{"formula": "BaMg16Zn15Te32", "sg": "P1", "xc": "HSEsol", "energy of formation [eV/atom]": -0.81}
{"formula": "Ni6Hg2Cd2Zn3Al2", "sg": "I4/mmm, tetragonal", "xc": "r2SCAN", "energy of formation [eV/atom]": -0.26}
{"formula": "KScSe2", "sg": "R-3m, rhombohedral", "xc": "HSE06", "energy of formation [eV/atom]": -1.82}
{"formula": "monoclinic Ag2Te", "experimental value": "formation enthalpy = -37.3 kJ/mol", "xc": "r2SCANh", "energy of formation [eV/atom]": -0.14}
{"formula": "Ni7FeGe8Te8O48", "sg": "P-3, trigonal", "xc": "r2SCAN+U", "energy of formation [eV/atom]": -1.44}
{"formula": "Lu3TaO7", "sg": "C2221, orthorhombic", "xc": "r2SCANh", "energy of formation [eV/atom]": -3.69}
{"formula": "Mn15O16", "sg": "Pmm2", "xc": "r2SCAN+U", "energy of formation [eV/atom]": -1.95}
{"formula": "K2As3", "sg": "Fddd, orthorhombic", "xc": "r2SCAN", "energy of formation [eV/atom]": -0.54}
{"formula": "W5B6", "sg": "P63/mmc", "xc": "r2SCAN", "energy of formation [eV/atom]": -0.01}
{"formula": "CaTiV2O7", "sg": "Pnma", "xc": "r2SCAN+U", "energy of formation [eV/atom]": -2.91}
{"formula": "Sc6Hf2WC8", "sg": "Cm", "xc": "r2SCAN", "energy of formation [eV/atom]": -0.68}
{"formula": "Ba4Ti11O26", "sg": "P1, triclinic", "xc": "r2SCAN+rVV10", "energy of formation [eV/atom]": -3.42}
{"formula": "Li2C2", "sg": "Cmce, orthorhombic", "experimental value": "Li2C2 (Immm): formation enthalpy = -59.4 kJ/mol (298 K)", "xc": "r2SCAN", "energy of formation [eV/atom]": -0.07}
{"formula": "TeS2", "sg": "P-3m1, trigonal", "xc": "rev-vdW-DF2", "energy of formation [eV/atom]": 0.03}
{"formula": "Co3Al3Si", "sg": "R-3m", "xc": "r2SCAN", "energy of formation [eV/atom]": -0.40}
{"formula": "Cu3(BO3)2", "sg": "I-4, tetragonal", "xc": "r2SCAN+U+rVV10", "energy of formation [eV/atom]": -1.62}
{"formula": "HfSnS3", "sg": "P21/m", "xc": "r2SCAN+rVV10", "energy of formation [eV/atom]": -1.26}
{"formula": "SrTe2O7", "sg": "P212121, orthorhombic", "xc": "r2SCANh", "energy of formation [eV/atom]": -1.49}
{"formula": "SrSeO3", "sg": "P21/c", "experimental value": "SrSeO3 (phase not stated): formation enthalpy = -250.4 kcal/mol (298 K)", "xc": "r2SCAN+rVV10", "energy of formation [eV/atom]": -2.10}
{"formula": "Cu3Ti-type Cu3Sn", "experimental value": "formation enthalpy = -32.8 kJ/mol, or -0.085 eV/atom (orthorhombic Cu3Ti type)", "xc": "r2SCAN+rVV10", "energy of formation [eV/atom]": 0.01}
{"formula": "LiSiB", "sg": "Pnma", "xc": "r2SCAN", "energy of formation [eV/atom]": -0.09}
{"formula": "Ti3CuC2", "sg": "P63/mmc", "xc": "PBEsol", "energy of formation [eV/atom]": -0.62}
{"formula": "RbAgMgSnO4", "sg": "P21/c", "xc": "r2SCAN", "energy of formation [eV/atom]": -1.76}
{"formula": "KS9", "sg": "C2", "xc": "PBEsol", "energy of formation [eV/atom]": -0.19}